According to BEEF-vdW, As3GaSnZn (Imm2) has a theoretical E_gap of 0.00 eV. According to r2SCAN+D3(BJ), BiSb7O12 (P1) (remark: doubtful: it relaxed to a cell whose proportions differ from the given one's by over 8%) has a theoretical minimum direct band gap of 2.824 eV. According to MACE-MPA-0 (machine-learned potential), BiN2U2 (I4/mmm) ((001)-plane biaxial strain: +2.4%, cell clamped out of plane) has a strain energy of 14.73 meV atom⁻¹ and a mean in-plane stress σ∥ (positive = tensile) of 4.898 GPa. According to SevenNet-0 (machine-learned potential), Al3Ti4 (P6/mmm) (under uniaxial strain of +2% in the [11-20] direction) has a V/N of 16.8 Å³/atom. At the HSE06 level, ilmenite-type ZnTiO3 (R-3) (+3% biaxial strain in the (0001) plane, other dimensions held) (remark: doubtful) shows a hole conductivity effective mass (directional harmonic mean) of 1.546 mₑ. At the GGA-PBEsol level, FeMo6Nb8Ni (Fmmm) (at a pressure of 9 GPa) shows an electronic DOS in a window of about ±0.4 eV centered on the Fermi energy of 0.755 states/eV per atom. At the r²SCAN level, AgBaGa2In (Imm2) shows an electronic DOS in a window of about ±0.2 eV centered on the Fermi energy of 0.379 states/eV per atom. According to r2SCAN+D3(BJ), mercuric sulfide (HgS) (P3121) has a V/N of 21.0 Å³/atom. Measurements on it find a volume of 23.55 Å³/atom (diffraction). At the r²SCAN level, Ta2NbW5 (Amm2) shows a ΔHf of -0.09 eV per atom. At the LDA (VWN) level, UCu2Si2 (I4/mmm) shows a magnetic moment per atom of 0.44 μ_B/atom. Experiment gives it a saturation moment per atom of 0.31 μB (single crystal, 4.2 K, magnetisation). At the rVV10 level, ScSe3Si (P-31m) shows a ΔHf of -1.02 eV per atom. At the r²SCAN level, BiMg2O6Sc (R3) shows a V/N of 11.5 Å³/atom. At the GGA-PBEsol level, sodium uranate(V) (NaUO3) (Pm-3m) (remark: without LO-TO splitting) shows a highest-frequency Γ mode without LO–TO splitting of 487 cm^-1. According to r2SCAN+D3(BJ), CS2 (Cmce) (+1.5% biaxial strain in the (010) plane) has a strain energy of 0.322 meV atom⁻¹ and a mean in-plane stress σ∥ (positive = tensile) of 0.124 GPa. At the revTPSS level, Ge2NbZr2 (P4/mbm) (remark: doubtful: it includes the strain energy of another functional's geometry) shows a ΔHf of -0.90 eV per atom. At the HSE06 level, H6NiPb (R-3m) (under biaxial strain of +1.2% in the (10-10) plane) shows a theoretical E_gap of 3.03 eV. According to MACE-MPA-0 (machine-learned potential), Bi2O5Pb (Cmc21) has a softest optical mode frequency at q = 0 (negative if unstable) of 51.29 cm^-1. At the r²SCAN level, CoCuNaSeTe (P3m1) shows a magnetic moment per atom of 0.47 μ_B/atom. According to GGA-PBEsol, CdMg5S6 (P3m1) has an elastic constant C33 of 95.14 GPa, an elastic constant C44 of 15.66 GPa, a Poisson's ratio (Hill) of 0.361, a longitudinal sound velocity vl (polycrystalline) of 5.673 km s⁻¹, a transverse sound velocity vt of the polycrystalline aggregate of 2.645 km s⁻¹ and a Debye temperature (elastic) of 312.2 K. According to GGA-PBEsol, Ge12Pb3Sn (Pm) has a theoretical E_gap of 0.00 eV. At the N12 level, zinc-blende strontia (F-43m) (remark: doubtful) shows a bulk modulus B0 of 66 GPa. In the lab, SrO (rock salt, Fm-3m) shows a bulk modulus of 86.16 GPa (single crystal, 298 K, isothermal, ultrasonic pulse). At the GGA-PBEsol level, Co3Mn5Nb3Zn (P3m1) (under uniaxial strain of -0.75% in the [0001] direction) shows an a-axis length of 4.710 Å, a cell length c of 7.620 Å, a theoretical density of 9.026 g/cc, a ⟨dNN⟩ of 2.437 Å, a d_min(Zn–first shell) of 2.689 Å and a longest Zn–neighbour distance in the first coordination sphere of 2.867 Å. According to r²SCAN, Ba2CoN2Zn (Pmmm) (remark: doubtful: it includes the strain energy of another functional's geometry) has a ΔHf of -0.41 eV per atom. According to AM05, Al2Ga2SeTe5 (P1) has a hole conductivity effective mass (directional harmonic mean) of 0.352 mₑ.